compound  symmetry  method  theoretical band gap [eV]  measured
Lu2S3  R-3c  PBE0  4.22  band gap = 3.44 eV (295 K, optical absorption edge)